First-principles data

| formula | symmetry | system | functional | remark | volume [Å³ per atom] | lab value |
|---|---|---|---|---|---|---|
| Ca2NiAuIn4 | Amm2 | - | r2SCAN | - | 22.6 | - |
| monoclinic ordered In0.2Al0.8Sb | Cm | - | AM05 | - | 30.5 | - |
| tetragonal SnCd3Se4 | I-42m | uniaxially strained by +2% along [100] | HSE06 | - | 31.3 | - |
| rhombohedral Zn5CdTe6 | R3m | - | vdW-DF2 | - | 33.4 | - |
| tetragonal Cu2NiCoRu2Ti6 | I4mm | - | HSE12 | - | 13.9 | - |
| rhombohedral Al4InAsSb4 | R3m | - | PET-OMat-S (machine-learned potential) | - | 30.0 | - |
| InGa4P3Sb2 | R3m | +1.5% biaxial strain in the (0001) plane | PBEsol | - | 25.0 | - |
| TiSn3Se8 | P2/m | +3.6% uniaxial strain along [100] | HSE06+D3(BJ) | - | 24.0 | - |
| monoclinic GaCuBeS3 | Cm | - | r2SCAN | - | 17.1 | - |
| triclinic PtBaTe6 | P-1 | - | MS0 | - | 42.1 | - |
| cubic PbIrNb | F-43m | - | PET-OMAD-S (machine-learned potential) | - | 20.5 | - |
| tetragonal zinc orthosilicate | I-42d | at p = 6 GPa | rigid-ion Morse (force field) | doubtful: it relaxed to a cell whose proportions differ from the given one's by over 8% | 10.9 | Zn2SiO4 (R-3) at ambient pressure: volume = 12.42 Å³/atom (diffraction) |
| trigonal ZnPt2Mg3Si2 | P3m1 | - | rVV10 | - | 17.0 | - |
| rhombohedral AgBaCl6 | R-3m | - | PBEsol | - | 25.1 | - |
| orthorhombic AlMoTi2N2 | Imm2 | - | HISS | - | 11.8 | - |
| Mg2Nb2Ti | I4/mmm | - | r2SCAN | - | 18.9 | - |
| hexagonal ordered LuCl1.5I1.5 | P-6 | - | PBEsol | - | 32.5 | - |
| trigonal Ta5TiC6 | P-3m1 | - | r2SCAN | - | 11.0 | - |
| alpha-calcium difluoride | - | - | PBEsol | - | 13.3 | volume = 13.59 Å³/atom (diffraction) |
| Co3Si | P63/mmc | +2% biaxial strain in the (10-10) plane | PBEsol | - | 10.4 | - |
| FeSi-type ruthenium monosilicide | P2_13 | (111) biaxial strain, ε = -1% | PET-MAD-S 1.6 (machine-learned potential) | - | 12.9 | - |
| orthorhombic ordered Mg0.5Zn0.5O | Cmmm | - | r2SCAN | - | 12.3 | - |
| tetragonal GaNi2Pt | I-4m2 | - | PBEsol | - | 12.3 | - |
| ZrSn3Se8 | R-3m | - | rVV10 | - | 27.2 | - |
| tetragonal SnHg2GeAs4 | I-42m | - | r2SCAN | - | 27.0 | - |
| triclinic AgMo4 | P-1 | - | EAM (force field) | - | 16.2 | - |
| rhombohedral AlLuIn2S6 | R3 | - | r2SCAN+SOC | - | 21.3 | - |
| orthorhombic gallium(II) oxide | Immm | - | r2SCAN | - | 13.5 | - |
| orthorhombic Co5As | Cmmm | - | r2SCAN | doubtful | 11.2 | - |
| zinc-blende beryllium selenide | F-43m | (111) biaxial strain, ε = +2.4% | GFN1-xTB (tight binding) | - | 17.7 | - |
| orthorhombic Ni3Rh2 | Immm | (100) biaxial strain, ε = -1.5% | HSE03 | - | 12.3 | - |
| monoclinic mercuric cyanamide | P2_1/c | - | r2SCAN+rVV10 | - | 15.0 | volume = 15.25 Å³/atom (diffraction) |